Computed values

CoGeO3 [R3c] by r2SCAN+U -> atomic volume 9.6 A^3/atom; vs measured: CoGeO3 (C2/c): volume 11.11 Å³/atom (diffraction)
hexagonal Hf₂BTe [P6₃/mmc, #194] by PBE -> rigidity modulus 86 GPa, tensile modulus 209 GPa